Simulation summary

Compound, Space group, System, Theory, Remark, Result, experimental value
vuorelainenite (MnO4V2), -, -, LAK, -, spin magnetic moment μ_S on the manganese atom 3.98 μB; spin magnetic moment μ_S on the vanadium atom 1.56 μB, "ordered moment = 4.2 μB (for Mn, roughly, at 5 K, by neutron diffraction, on a powder), ordered moment = 1.3 μB (for V, roughly, at 5 K, by neutron diffraction, on a powder)"
MnO4W, "P2/c, #13", -, RPBE, in its own antiferromagnetic order, net magnetic moment μ 0.00 Bohr magnetons per atom, -
beta-BiKSe2, -, -, AM05, -, V/N 30.2 A^3/atom, "volume = 30.22 Å³/atom (298 K, diffraction)"
chalcopyrite CuInSe2, -, -, B3LYP, -, elastic tensor component C33 70.0 GPa; elastic tensor component C44 32.6 GPa; elastic tensor component C66 31.9 GPa, -
marcasite-type OsP2, Pnnm, -, HSEsol, -, unit cell dimension a 5.065 Å; cell parameter along the b axis 5.863 Å; c-axis length 2.892 Å, "a = 5.084, b = 5.874, c = 2.904 Å (single crystal, 120 K, single-crystal X-ray diffraction, on the paper's own axes)"
BaTi5O11, P21/c, -, RPBE, -, ion-clamped dielectric constant 5.66, -
olivine-type Cd2GeO4, -, -, DFT-r2SCAN, -, E_coh 4.02 eV/atom, -
α-NaVO3, C2/c, -, PBE+U, -, V/N 14.9 A^3/atom, NaVO3 (Cc): volume = 13.74 Å³/atom (diffraction)
A15 SnV3, "Pm-3n, #223", -, vdW-DF2, -, formation energy from the elements 0.12 eV/atom, "formation enthalpy = -66.9 kJ/mol, or -0.173 eV/atom (cubic, 298 K)"
CsGdTe3Zn, "Cmcm, #63", -, AM05, -, formation energy from the elements -1.09 eV/atom, -
paraelectric ISSb, -, -, HSEsol, -, theoretical smallest valence-to-conduction band separation at the same k-point 2.34 eV, "smallest direct gap = 1.88 eV (paraelectric, along c, 298 K, E parallel to c, absorption edge)"
C15 Co2Hf, "Fd-3m, #227", -, DFT-PBE, -, spin magnetic moment μ_S on the hafnium atom 0.12 μB; spin magnetic moment μ_S on the cobalt atom 0.76 μB, -
hausmannite (Mn3O4), -, -, RPBE, -, theoretical smallest valence-to-conduction band separation at the same k-point 1.04 eV, -
olivine LiNiO4P, -, -, "PBEsol, harmonic, on the crystal relaxed again in that", without LO-TO splitting, highest Γ-point phonon frequency 1085 cm-1, -
FeSi2, "Cmce, #64", -, PBE0, -, V/N 12.0 A^3/atom, volume = 12.54 Å³/atom (diffraction)
B3CsGeO7, "Pna21, #33", -, r2SCANh, -, V/N 13.7 A^3/atom, "volume = 13.69 Å³/atom (293 K, diffraction)"
CaNO2Ta, "Pmc21, #26", r²SCAN-relaxed geometry, evGW0, -, theoretical smallest valence-to-conduction band separation at the same k-point 3.12 eV, "CaNO2Ta (perovskite, Pnma): band gap = 2.4 eV"
CuSiO3·H2O dioptase, -, -, r2SCANh, in its own antiferromagnetic order, net magnetic moment μ 0.00 Bohr magnetons per atom, -
ClOTi, "Pmmn, #59", -, r2SCAN0, -, isotropic shear modulus 21.8 GPa; Young's modulus (isotropic average) 52.8 GPa; isotropic Poisson's ratio 0.212; elastic tensor component C11 110 GPa; elastic tensor component C12 31.8 GPa; elastic tensor component C13 7.0 GPa, -
α-NiS, P63/mmc, -, PBE+U, -, isotropic shear modulus 38.3 GPa; Young's modulus (isotropic average) 101 GPa; isotropic Poisson's ratio 0.319; elastic tensor component C11 154 GPa; elastic tensor component C12 72.1 GPa; elastic tensor component C13 57.2 GPa, -
monoclinic Li2ZrO3, C2/c, -, DFT-r2SCAN, -, V/N 10.1 A^3/atom, -
CuDyGe, "P63mc, #186", -, revTPSS, -, formation energy from the elements -0.75 eV/atom, -
hcp Ho, "P63/mmc, #194", -, optB88-vdW, -, isotropic shear modulus 26.4 GPa; Young's modulus (isotropic average) 66.0 GPa; isotropic Poisson's ratio 0.251; elastic tensor component C11 74.8 GPa; elastic tensor component C12 22.5 GPa; elastic tensor component C13 28.8 GPa, "shear modulus = 27.85 GPa (averaged experimental value referred to 0 K), Young's modulus = 64.8 GPa (hcp, 300 K), Poisson's ratio = 0.255 (derived from other measured elastic data), C11 = 76.12 GPa (α, hcp, single crystal, 300 K, adiabatic), C12 = 26.1 GPa (hcp, 300 K), C13 = 21 GPa (hexagonal, single crystal, 298 K)"
β-Ga2Se3, -, r²SCAN-relaxed geometry, CAM-B3LYP, -, theoretical smallest valence-to-conduction band separation at the same k-point 4.61 eV, band gap = 2.28 eV (optical absorption edge)